DFT results

formula	symmetry	system	theory	atomic volume [Å³/atom]	measured
Mg4HgO5	I4/m	-	PBEsol	10.5	-
ordered In0.2Ga0.4Al0.4Sb	I-4m2	-	r2SCAN+D3(BJ)-ATM+SOC	29.9	-
AlCrH6	R-3	-	HSE06	8.5	-
Sn2IrRhBa	I-4m2	-	SG4	23.2	-
Pb4S3Te	Cmmm	-	MACE-MPA-0 (machine-learned potential)	29.3	-
LiOH	Ama2	-	PBEsol+D3(BJ)	7.3	LiOH (P4/nmm): volume 9.08 Å³/atom (diffraction)
ZnAgSrBa	R3m	-	LDA	33.7	-
Cd9InSb2	P-3m1	-	r2SCAN+rVV10	23.4	-
ScY2MgN	P4/mmm	-	LDA	20.3	-
BeNaSb	P4/nmm	-	r2SCAN	21.4	BeNaSb (P63/mmc): volume 23.10 Å³/atom (diffraction)
CrMgBr6	R-3	-	HSE06	26.2	-
Al2O3	P63/mmc	at 12 GPa	rigid-ion Morse (force field)	8.4	Al2O3 (R-3c) at ambient pressure: volume 8.47 Å³/atom (300 K, diffraction)
NbTa2	I4/mmm	-	PBEsol	17.6	-
VNbY2O8	I-4	-	PBEsol	11.9	-
BiPO4	Cmcm	-	PBEsol	13.3	BiPO4 (P21/m): volume 13.44 Å³/atom (diffraction)
NbTlNa2O4	I-42m	-	HSE06	17.0	-